Calculated properties

A-type Y2O3 (space group P-3m1) | DFT (r2SCAN) | calculated energy band gap 4.7 eV [lab value: Y2O3 (Ia-3): band gap = 5.6 eV (approximate value)]
trigonal Sr3ZrTiRuO9 (space group P3m1), -2.4% uniaxial strain along [0001], other dimensions held | DFT (PBEsol) | largest atomic spin magnetic moment 1.015 μB | strain energy 6.620 meV/atom | uniaxial stress σ (positive in tension) -7.213 GPa
rock-salt TiC (space group Fm-3m), +2% uniaxial strain along [001], other dimensions held | MEAM (force field) | lowest optical phonon frequency at Γ (imaginary shown as negative) 664.1 cm^-1
monoclinic MnSe2O5 (space group C2/c) | PBE+U | lattice parameter a 8.175 angstrom | cell length b 11.06 angstrom | c 6.004 angstrom | β angle of the conventional unit cell 116.3 °
trigonal GaBNP (space group P3m1) | DFT (r2SCAN) (remark: without LO-TO splitting) | highest Γ-point phonon frequency 870 cm^-1
body-centered cubic K | PET-OMAD-S (machine-learned potential) | second-order elastic constant C11 1.29 GPa | second-order elastic constant C12 6.16 GPa | second-order elastic constant C44 3.12 GPa [lab value: C11 = 3.7 GPa (300 K), C12 = 3.14 GPa (bcc, single crystal, 298 K), C44 = 1.88 GPa (single crystal, 298 K, adiabatic)]
PbSi5N8 (space group R-3m), +4.5% biaxial strain in the (0001) plane, other dimensions held | GFN1-xTB (tight binding) | strain energy 57.65 meV/atom | average of the two in-plane principal stresses (tension taken as positive) 19.20 GPa
cubic ordered Hf0.25Zr0.75S2 (space group P-43m) | DFT (PBE) (remark: doubtful) | hole effective mass mh* harmonically averaged over directions 0.674 m₀
epsilon-FeSi (space group P213) | PET-OMAD-S (machine-learned potential) | lowest optical phonon frequency at Γ (imaginary shown as negative) 198.7 cm^-1
monoclinic InAlSe3 (space group C2/m), +4.5% uniaxial strain along [100] | SevenNet-0 (machine-learned potential) | atomic volume 25 Å³ per atom
monoclinic Zn2Cd3Sn3O8 (space group C2) | HSE06@PBE | calculated energy band gap 1.3 eV
Heusler LiPd2Ga (space group Fm-3m) | DFT (r2SCAN) | lowest optical phonon frequency at Γ (imaginary shown as negative) 143.2 cm^-1
Cd2SSe (space group Pmn21), on the lattice of Sn2SSe | hybrid DFT (HSE06) | calculated minimum direct band gap 1.036 eV
orthorhombic BiScO3 (space group Pmm2) | PBE+D3(BJ) | enthalpy of formation -2.3 eV per atom
cubic PbMoO3 | PBE+SOC | DOS within ~0.2 eV of EF 0.448 states/eV per atom
hexagonal Li2GaBC2 (space group P-6m2) | SevenNet-0 (machine-learned potential) (remark: without LO-TO splitting) | highest Γ-point phonon frequency 805 cm^-1